compound & space group & experiment & method & remark & result \\
\hline
CsCl-type CuBe & - & - & r2SCAN & - & α²F-weighted log-average phonon energy from r2SCAN 29.3 meV; twice the first moment of the Eliashberg function α²F(ω) in r2SCAN 496 meV² \\
LaDyAl4 intermetallic & F-43m, #216 & - & isotropic Eliashberg theory in PBEsol & - & Tc (isotropic Migdal–Eliashberg) 9.6 K \\
indium tin telluride InSnTe2 & R-3m, #166 & - & r2SCAN & - & volume per atom 31.2 Å3/atom \\
Ga9As7S2Cl2 & Pmn21 & - & vdW-DF3-opt2 & - & net spin moment 0.00 Bohr magnetons per atom \\
BaNbO2N & Ima2, #46 & - & DD-r2SCANH with spin-orbit coupling & - & offset of the lowest direct gap above the band gap computed with DD-r²SCANH 0.00 eV \\
PaVB2 & Pnma & - & r2SCAN & - & crystal density 10.05 g/cm^3; formation energy ΔEcp relative to the most competing phases 232 meV per atom; E_coh 6.34 eV/atom; electronic density of states at the Fermi level N(EF) 0.66 per eV per atom \\
nickel platinum indium antimonide NiPtInSb & P3m1, #156 & - & r2SCAN & - & ΔEf -0.42 eV/atom \\
PbHfF6 & R-3 & - & r2SCAN & - & net spin moment 0.00 Bohr magnetons per atom \\
lithium silver gallium sulfide LiAgGa2S4 & I-4, #82 & - & r2SCAN & - & calculated energy gap 2.54 eV \\
Pb2ScTaO6 & R3 & Pb2ScTaO6 (Fm-3m): highest zone-centre phonon = 830 cm⁻¹ (Raman scattering) & r2SCAN & without LO-TO splitting & ω_max(Γ) 818 cm⁻¹ \\
Li2IrPd intermetallic & P-6m2, #187 & - & PBEsol & - & intrinsic resistivity at 300 K 7.3 micro-ohm cm \\
strontium gold silicide SrAu2Si2 & I4/mmm, #139 & - & linear response in PBEsol & - & EPC constant λ 0.42 \\
AcPtSn intermetallic & P-62m, #189 & - & linear response in PBEsol & - & EPC constant λ 0.23 \\
MgGa2GeO6 & R3, #146 & - & r2SCAN & - & crystal density 5.74 g/cm^3; formation energy ΔEcp relative to the most competing phases 34 meV per atom; E_coh 5.02 eV/atom \\
Zr8MoTc intermetallic & P4/m, #83 & - & r2SCAN & - & volume per atom 21.3 Å3/atom \\
mercury beryllium chloride HgBeCl3 & C2/m, #12 & - & HSE06 & - & calculated energy gap 4.20 eV \\